Simulation summary

DFT (r2SCAN) predicts that rhombohedral InScSe2 (space group R3m, no. 160) has a volume of 25.6 Å3/atom.

rVV10 gives monoclinic C10H22Cl4Se2Sn (space group C2/c, no. 15) (1 GPa) a volume of 10.6 Å3/atom. As measured, C10H22Cl4Se2Sn (C2/c) at ambient pressure has a volume of 11.67 Å³/atom (120 K, diffraction).

rVV10 gives C8H7BrO2 (space group P-1) (+1% biaxial strain in the (001) plane) a volume of 10.5 Å3/atom. In experiments on unstrained C8H7BrO2 (P-1), the volume is 10.70 Å³/atom (173 K, diffraction).

HSEsol gives cubic Cu4CoNb (space group F-43m, no. 216) (under biaxial strain of +3% in the (001) plane) a volume of 12.4 Å3/atom.

MS-B86bl gives CoNi2Ga (space group P4/mmm) a volume of 11.4 Å3/atom.

DFT (PBEsol) predicts that triclinic RhPd3La4 (space group P-1, no. 2) (under biaxial strain of +1% in the (001) plane) has a volume of 24.2 Å3/atom.

PET-OMAD-S (machine-learned potential) gives Ti5Al3 (space group Cmmm) a volume of 16.0 Å3/atom.

DFT (PBEsol) predicts that trigonal Al3CuSc2 (space group P3m1, no. 156) has a volume of 17.3 Å3/atom.

DFT (PBEsol) gives orthorhombic Si2CN4 (space group Aea2, no. 41) (-1% uniaxial deformation along [010]) a volume of 13.3 Å3/atom.

DFT (PBEsol) gives orthorhombic Ga2CoTi (space group Cmcm, no. 63) a volume of 13.8 Å3/atom.

DFT (PBEsol) gives tetragonal NiCo3Fe4 (space group I4/mmm, no. 139) a volume of 11.0 Å3/atom.

DFT (PBEsol) gives rhombohedral Al2CuTi2 (space group R3m, no. 160) (-2% uniaxial deformation along [0001]) a volume of 15.3 Å3/atom.

r2SCAN+SOC predicts that orthorhombic PtZrSi (space group Pnma, no. 62) (-1% uniaxial deformation along [001]) has a volume of 16.2 Å3/atom. When unstrained PtZrSi (Pnma) is measured, the volume is 16.17 Å³/atom (295 K, diffraction).

r2SCAN+D3(BJ)-ATM gives monoclinic C4H9Cl2F3O3PSSb (space group P2_1/c, no. 14) (remark: doubtful: the cell isn't fully relaxed) a volume of 13.4 Å3/atom. Measurements on it find a volume of 13.84 Å³/atom (193 K, diffraction).

DFT (r2SCAN) gives Ta2Ru (space group C2/m) (+1.2% uniaxial strain along [100]) a volume of 16.6 Å3/atom.

PET-OMat-S (machine-learned potential) predicts that trigonal TiMoSiC3 (space group P3m1, no. 156) has a volume of 12.2 Å3/atom.

vdW-DF2 gives rhombohedral Ge5Se6 (space group R-3m, no. 166) (remark: doubtful: it relaxed to a cell whose proportions differ from the given one's by over 8%) a volume of 27.8 Å3/atom.

vdW-DF-C09 predicts that cubic GaLuO3 (space group Pm-3m, no. 221) has a volume of 10.9 Å3/atom.

DFT (r2SCAN) predicts that tetragonal Li4Au (space group I4/m, no. 87) has a volume of 16.0 Å3/atom.

MACE-MPA-0 (machine-learned potential) gives orthorhombic GaInSc3N5 (space group Imm2, no. 44) (under biaxial strain of -1.5% in the (001) plane) a volume of 11.2 Å3/atom.

PET-OMat-S (machine-learned potential) predicts that monoclinic AuV (space group P2_1/m, no. 11) has a volume of 15.8 Å3/atom.

MACE-MPA-0 (machine-learned potential) predicts that trigonal In6N4PAs (space group P3m1, no. 156) (6 GPa) has a volume of 18.3 Å3/atom.

HSE06+D3 predicts that CO2 (space group Pa-3) (at 2 GPa) has a volume of 13.0 Å3/atom. Measurements on CO2 (Pa-3) at ambient pressure find a volume of 14.82 Å³/atom (150 K, diffraction).

DFT (PBEsol) predicts that Ag2Sb2MnSe6 (space group C2/m) has a volume of 22.7 Å3/atom.